V(Sc) (q = 0) in rhombohedral ScTiN2 [R-3m] (28-atom supercell) was studied in DFT (PBEsol), where its mean radial shift ⟨Δr⟩ of the defect's first neighbours (negative if inward) equals 0.082 angstrom and its maximum atomic displacement in the host lattice equals 0.084 angstrom.

Within DFT-LDA, a (100)-oriented orthorhombic ordered CdS0.5Se0.5 surface [Pmn2_1] (thickness t = 6.3 Å) is found to have a VBM depth below vacuum of 6.11 eV.

A neutral Ba vacancy in rhombohedral BaTiO3 [R3m] (35-atom cell, from the pure elements) was studied in MACE-MPA-0 (machine-learned potential), where its energy of formation equals 8.18 eV.

Within BKS (force field), stishovite (SiO2) [P42/mnm] is found to have a volume per atom of 7.6 A^3/atom. As measured, SiO2 (P42/mnm) has a volume of 7.75 Å³/atom (diffraction).